crystal  symmetry  case  expt.  method  remark  average volume per atom [A^3/atom]
CdHgZn2Te4  R3m, no. 160  -  -  r2SCAN  -  31.9
GaAl3As2BiSb  Cm, no. 8  -  -  LDA  -  25.7
cubic SnTe  -  -  volume 31.55 Å³/atom (diffraction)  PET-MAD-S 1.6 (machine-learned potential)  -  32.6
AlPO4  P21, no. 4  under biaxial strain of -1.2% in the (001) plane  unstrained AlPO4 (P3121): volume 12.89 Å³/atom (diffraction)  PET-OMat-S (machine-learned potential)  -  15.9
CuFeI4  I-4, no. 82  -  -  MACE-MPA-0 (machine-learned potential)  not the ground state  40.7
Ba2CoGa  R3m, no. 160  -  -  HSE06  -  35.7
PtPd2Li  P4/mmm, no. 123  -  -  WC  -  14.1
Ga5As4Sb  Cm, no. 8  -  -  MACE-MPA-0 (machine-learned potential)  -  24.8
KLiSnS2  C2/m, no. 12  pressurized to 3 GPa  -  PET-MAD-S 1.6+D3(BJ) (machine-learned potential)  -  22.7
Ag4SrAs2  R-3m, no. 166  -  -  PBEsol  -  20.1
Sr2AuP  Fm-3m, no. 225  -  -  SOGGA11  -  28.2
HfTaN2  I41/amd, no. 141  -  -  r2SCAN+rVV10  -  11.0